Cd7Si (P4/mmm), -0.5% uniaxial strain along [001] / PET-MAD-S 1.6 (machine-learned potential) / volume per atom 20.7 Å³/atom
tetragonal lithium magnesium nitride (No. 131) / SevenNet-l3i5+D3(BJ) (machine-learned potential) / volume per atom 10.0 Å³/atom
HfTi3Si2Ge2 (Pm) / r²SCAN / volume per atom 15.9 Å³/atom
orthorhombic ZnSnPAs (No. 24), ε_[001] = -1.5%, uniaxial / PBEsol / volume per atom 23.5 Å³/atom
NaAu2 (Fd-3m), -0.5% biaxial strain in the (001) plane / r²SCAN / volume per atom 20.1 Å³/atom; vs measured: unstrained NaAu2 (Fd-3m): volume = 20.16 Å³/atom (diffraction)
orthorhombic CaZnAsI (No. 25) / PET-MAD-S 1.6 (machine-learned potential) / volume per atom 34.8 Å³/atom
tetragonal MnPtNi<sub>6</sub> (No. 123) / PBEsol / volume per atom 11.2 Å³/atom
cubic chromium monoselenide (No. 225), pressure: 3 GPa / r²SCAN / volume per atom 18.4 Å³/atom; vs measured: CrSe (P63/mmc) at ambient pressure: volume = 17.69 Å³/atom (diffraction)
monoclinic Ti<sub>5</sub>NbC<sub>3</sub>N<sub>3</sub> (No. 8), ε_[100] = -2.4%, uniaxial / PET-OMat-S (machine-learned potential) / volume per atom 10.0 Å³/atom
tetragonal Fe<sub>3</sub>Co<sub>2</sub>Ni (No. 123) / MEAM (force field) / volume per atom 11.6 Å³/atom
TiSi2O6 (C222), -2% uniaxial strain along [100] / PET-OMat-S+D3(BJ) (machine-learned potential) / volume per atom 15.7 Å³/atom
tetragonal SRO327, ε_[100] = -1%, uniaxial / PBE / volume per atom 13.3 Å³/atom; vs measured: unstrained Sr3Ru2O7 (I4/mmm): volume = 12.96 Å³/atom (diffraction)
orthorhombic Sr<sub>2</sub>Zr<sub>2</sub>SSe<sub>5</sub> (No. 38) / PBE / volume per atom 27.9 Å³/atom
monoclinic MgZn<sub>5</sub>S<sub>6</sub> (No. 8), pressure: 2 GPa / MACE-MPA-0 (machine-learned potential) / volume per atom 20.2 Å³/atom
AuIn2 (Fm-3m) / LAK / volume per atom 25.5 Å³/atom; vs measured: volume = 22.91 Å³/atom (diffraction)
6H-carborundum (No. 186), ε_[11-20] = -0.5%, uniaxial / PET-MAD-S 1.6 (machine-learned potential) / volume per atom 10.3 Å³/atom; vs measured: unstrained SiC (6-layer polytype, P63mc): volume = 10.36 Å³/atom (diffraction)